{"formula": "LiYTeSe", "sg": "R3m", "xc": "r²SCAN+D3(BJ)", "remark": "without LO-TO splitting", "maximum zone-center phonon frequency (no LO-TO splitting) [cm^-1]": 254}
{"formula": "PtTe", "sg": "R3m", "xc": "SevenNet-0 (machine-learned potential)", "remark": "without LO-TO splitting", "maximum zone-center phonon frequency (no LO-TO splitting) [cm^-1]": 159, "experiment": "PtTe (R-3m): highest zone-centre phonon = 185.1 cm⁻¹ (film, Raman)"}